GGA-PBEsol run on ordered CdSe0.8Te0.2 (I-4), (100) surface, 9.7 Å thick film finished: calculated energy band gap = 0.95 eV [lab value: CdSe0.8Te0.2 (alloy, P63mc): band gap = 1.56 eV (film, optical absorption)]
HSE06 run on TaPd2Zn, (110) film, about 8 Å thick, with Pt for the outermost Pd finished: calculated energy band gap = 0.00 eV
HISS run on Ta2NbMo3 (P4/mmm), (110) surface, 9.0 Å film finished: calculated energy band gap = 0.00 eV
HSE06 run on ZrNi3Zn2 (P-3m1), (10-10) surface, 7.2 Å film finished: calculated energy band gap = 0.00 eV
r2SCAN+D3(BJ)-ATM run on BaPtZn3 (Cmc2_1), (110) surface, 8.1 Å thick film finished: calculated energy band gap = 0.00 eV
HSE06+D3(BJ) run on Sb2OSSe (C2/m) finished: calculated energy band gap = 1.57 eV
TM run on SnHgS2 (P-1) finished: calculated energy band gap = 0.00 eV
PBEsol+DMFT run on NiSiP2 (P3m1), (11-20) surface, 3.4 Å thick film finished: calculated energy band gap = 0.00 eV